DFT results

compound	symmetry	system	theory	remark	result	lab value
film of cubic RbF(100) on cubic PbTiO<sub>3</sub>(100), fit 2	-	-	r²SCAN+rVV10	-	work of separation per unit area 0.603 J m⁻²; minimum distance across the interface d<sub>min</sub> 1.94 Å; interface dipole potential step ΔV -2.21 eV	-
F-43m AlP(110) on P-3m1 CaMg2As2(0001)	-	-	r²SCAN+rVV10 with HSE06 band edges	-	VBO (film − the substrate) -0.602 eV; CBO (film − the substrate) -0.179 eV	-
film of tetragonal Mo<sub>3</sub>B<sub>2</sub>(201) on cubic BeS(110)	-	-	r²SCAN+rVV10	-	minimum distance across the interface d<sub>min</sub> 2.03 Å; interface dipole potential step ΔV -0.0601 eV	-
tetragonal FePd(100) on a rhombohedral LaAlO<sub>3</sub>(10-14) substrate	-	-	r²SCAN+rVV10 with HSE06 band edges	this method failed a lab check: a barrier's change between two metals on one substrate	φ<sub>Bn</sub> 1.51 eV; φ<sub>Bp</sub> 3.74 eV	-
film of hexagonal Ti(10-11) on cubic AlAs(110)	-	-	r²SCAN+rVV10	-	minimum distance across the interface d<sub>min</sub> 2.52 Å; interface dipole potential step ΔV -0.275 eV	-
Fm-3m ScS(100) on I4/mcm CuAl2(101), fit 2	-	-	r²SCAN+rVV10	-	work of separation per unit area 1.19 J m⁻²; minimum distance across the interface d<sub>min</sub> 2.52 Å; ΔΦ (film relative to the substrate) -1.99 eV	-
RhPtBe<sub>4</sub>	F222	-	revTPSS	-	cell volume per atom 10.1 Å3/atom	-
La<sub>3</sub>S<sub>4</sub>Br	Pnma	partner: Al(001)	r²SCAN+rVV10	-	work of adhesion to Al(001) (r2SCAN+rVV10) 0.60 J m⁻²; r2SCAN+rVV10 wetting ratio with Al(001) 0.24; Al(001) interface energy σ<sub>int</sub> from r2SCAN+rVV10 1.25 J m⁻²	-
Fm-3m NaCl(110) on F-43m GaSb(110), fit 2	-	-	r²SCAN+rVV10 with HSE06 band edges	-	VBO (film − the substrate) -3.96 eV; CBO (film − the substrate) 2.12 eV	-
Fm-3m PbF2(110) on Cmcm TlI(010)	-	-	r²SCAN+rVV10	-	work of separation per unit area 0.300 J m⁻²; minimum distance across the interface d<sub>min</sub> 3.02 Å; interface dipole potential step ΔV -0.211 eV	-
Fm-3m Co2FeAl(110) on Fm-3m NaCl(100), fit 3	-	-	r²SCAN+rVV10	this method failed a lab check: work of separation	work of separation per unit area 0.327 J m⁻²	-
cubic NaF(100)/rhombohedral CuRhO<sub>2</sub>(10-14) stack	-	-	r²SCAN+rVV10 with HSE06 band edges	-	VBO (film − the substrate) -2.84 eV; CBO (film − the substrate) 3.70 eV	-
body-centered tetragonal In(001) on a cubic C(100) substrate, fit 4	-	-	r²SCAN+rVV10 with HSE06 band edges	this method failed a lab check: a barrier's change between two metals on one substrate	φ<sub>Bn</sub> 4.18 eV; φ<sub>Bp</sub> 1.13 eV	In on C (diamond): Schottky barrier for holes 0.81 eV ((001) face, hydrogen-terminated surface, I-V)
film of cubic HfN(100) on hexagonal GaN(10-10)	-	-	r²SCAN+rVV10	this method failed a lab check: work of separation	work of separation per unit area 2.57 J m⁻²	-
tetragonal zirconium trialuminide	-	-	r2SCAN	-	shear elastic modulus 91 GPa; Young modulus 214 GPa	Young's modulus 200 GPa (295 K, Berkovich nanoindentation)
Fm-3m Al(111) on F-43m AlSb(110)	-	-	r²SCAN+rVV10	this method failed a lab check: work of separation	work of separation per unit area 0.894 J m⁻²	-
hexagonal MoS<sub>2</sub>(0001)/CsCl-type TlCl(100) stack	-	-	r²SCAN+rVV10 with HSE06 band edges	-	VBO (film − the substrate) -0.393 eV; CBO (film − the substrate) -1.21 eV	-
film of cubic LaZn(110) on cubic SrO(100), fit 2	-	-	r²SCAN+rVV10	-	minimum distance across the interface d<sub>min</sub> 2.53 Å; interface dipole potential step ΔV 2.67 eV	-
film of cubic TiC(100) on cubic NaBr(100)	-	-	r²SCAN+rVV10	-	minimum distance across the interface d<sub>min</sub> 3.08 Å; interface dipole potential step ΔV 0.722 eV	-
film of orthorhombic BaMgF<sub>4</sub>(010) on cubic HfO<sub>2</sub>(110)	-	-	r²SCAN+rVV10	-	work of separation per unit area 0.960 J m⁻²; minimum distance across the interface d<sub>min</sub> 2.20 Å; interface dipole potential step ΔV -0.292 eV	-
pyrochlore La<sub>2</sub>Zr<sub>2</sub>O<sub>7</sub>(110)/cubic LaAlO<sub>3</sub>(110) stack	-	-	r²SCAN+rVV10 with HSE06 band edges	-	VBO (film − the substrate) 0.197 eV; CBO (film − the substrate) 0.876 eV	-
film of cubic CdSe(100) on delafossite CuCrO<sub>2</sub>(1-102)	-	-	r²SCAN+rVV10	-	work of separation per unit area 0.745 J m⁻²; minimum distance across the interface d<sub>min</sub> 2.26 Å; interface dipole potential step ΔV 0.0392 eV	-
Fm-3m CaS(100) on P-4m2 InGaAs2(100) [zincblende (110)]	-	-	r²SCAN+rVV10 with HSE06 band edges	-	VBO (film − the substrate) -1.88 eV; CBO (film − the substrate) 0.952 eV	-
film of B1 NaI(100) on half-Heusler YPtSb(100), fit 2	-	-	r²SCAN+rVV10	-	work of separation per unit area 0.808 J m⁻²; minimum distance across the interface d<sub>min</sub> 3.08 Å; interface dipole potential step ΔV -1.23 eV	-